Computed values

When a (11-20) surface slab of Mo<sub>2</sub>C (thickness ~10 Å, W replacing the outermost Mo atoms) is calculated with DFT-PBEsol, the theoretical band gap is 0.0 eV.

When a (001) film of SrGe (about 10 Å thick) is calculated with DFT-HSE06, the theoretical band gap is 0.0 eV.

When the (10-11) face of La<sub>4</sub>InGa<sub>2</sub> in R-3m, #166 (13.4 Å thin film) is calculated with DFT-PBEsol, the theoretical band gap is 0.0 eV.

When Nb<sub>2</sub>Fe<sub>3</sub>Al in P6<sub>3</sub>/mmc, #194 is calculated with PBEsol+DMFT, the theoretical band gap is 0.0 eV.

We ran DFT-r2SCAN on Au2LiPO4 in I-4 and found that its theoretical band gap is 0.0 eV.

When the (100) surface of CdHg2Se2Te in Cmc21 (19.8 Å film) is calculated with DFT-r2SCAN, the theoretical band gap is 0.7 eV.

When the (001) surface of AgPbAsS3 in P21/c (10.9 Å film) is calculated with DFT-PBEsol, the theoretical band gap is 1.5 eV.

We ran DFT-PBEsol on Rh<sub>4</sub>CoGa<sub>5</sub> in P4/mmm, #123 and found that its theoretical band gap is 0.0 eV.

We ran DFT-HSE06 on In<sub>2</sub>HfCl<sub>2</sub>Br<sub>4</sub> in C2/m, #12 and found that its theoretical band gap is 3.7 eV.

We ran r2SCAN+SOC on K<sub>2</sub>VBr<sub>6</sub> in C2/m, #12 and found that its theoretical band gap is 0.5 eV.

When the (11-20) face of Mg<sub>4</sub>SeTe<sub>3</sub> in R3m, #160 (11.2 Å thin film) is calculated with DFT-HSE06, the theoretical band gap is 3.2 eV.

When InSb<sub>2</sub>O<sub>4</sub>Cl in P4/mmm, #123 is calculated with HSE12, the theoretical band gap is 2.2 eV.

When Bi<sub>2</sub>SSe<sub>2</sub> in C2/m, #12 is calculated with HSE06+D3(BJ), the theoretical band gap is 0.6 eV.

We ran HISS on the (100) face of RuCo<sub>2</sub>Ni<sub>2</sub> in C2/m, #12 (7.2 Å thin film) and found that its theoretical band gap is 0.0 eV.

When Ga2S2Te in I41md is calculated with evGW0@r2SCAN, the theoretical band gap is 3.8 eV.

We ran mTASK on SrS<sub>2</sub> in C2/c, #15 and found that its theoretical band gap is 2.5 eV. When SrS2 (C2/c) is measured, the band gap is 2.47 eV (nanostructure, diffuse reflectance).

We ran DFT-HSE06 on the (11-20) face of KCd<sub>2</sub>Zn<sub>2</sub>As<sub>3</sub> in R-3m, #166 (10.5 Å thin film) and found that its theoretical band gap is 0.9 eV.

We ran DFT-HSE06 on RuIr4 in R-3m and found that its theoretical band gap is 0.0 eV.

When the (11-20) face of RaGaAs in P3m1, #156 (10.9 Å thin film) is calculated with DFT-HSE06, the theoretical band gap is 0.4 eV.

We ran MS1 on the (11-20) face of RbNaPb<sub>2</sub>As<sub>2</sub> in P3m1, #156 (8.5 Å thin film) and found that its theoretical band gap is 0.3 eV.

We ran r2SCAN+rVV10 on the (100) face of YBiV<sub>2</sub>O<sub>8</sub> in I-4m2, #119 (7.2 Å thin film) and found that its theoretical band gap is 3.4 eV. Measurements on bulk Bi0.5Y0.5VO4 (alloy, I41/amd) find a band gap of 2.7 eV (diffuse reflectance onset).

We ran DFT-r2SCAN on Y<sub>2</sub>ScGaC<sub>2</sub>O<sub>2</sub> in P2/m, #10 and found that its theoretical band gap is 0.7 eV.

When Sr<sub>4</sub>Ni<sub>8</sub>GaSiGe<sub>2</sub> in Pm, #6 is calculated with DFT-PBEsol, the theoretical band gap is 0.0 eV.

We ran DFT-HSE06 on the (11-20) face of MnCu<sub>3</sub>Al<sub>6</sub> in P3m1, #156 (4.1 Å thin film) and found that its theoretical band gap is 0.0 eV.

We ran HISS on Ta<sub>2</sub>NbMo<sub>13</sub> in P4/mmm, #123 and found that its theoretical band gap is 0.0 eV.

We ran DFT-PBEsol on the (110) surface of Sc6As2S in C2/m (14.1 Å film) and found that its theoretical band gap is 0.0 eV.

When GaAl3SbPAs2 in Amm2 is calculated with LC-ωPBE, the theoretical band gap is 5.5 eV.

When CaSb in R3m is calculated with HISS, the theoretical band gap is 0.2 eV.

We ran DFT-HSE06 on the (110) surface of Mg3Sc4Cu in P4/mmm (4.6 Å film) and found that its theoretical band gap is 0.0 eV.

When FeCoRh<sub>2</sub>As<sub>4</sub> in Cc, #9 is calculated with DFT (LDA), the theoretical band gap is 0.0 eV.

We ran DFT-HSE06 on the (010) face of Y<sub>3</sub>Sc<sub>2</sub>InN<sub>6</sub> in Cmmm, #65 (21.3 Å thin film) and found that its theoretical band gap is 1.4 eV.

We ran DFT-HSE06 on RbCdSbBr6 in No. 149 and found that its theoretical band gap is 3.8 eV.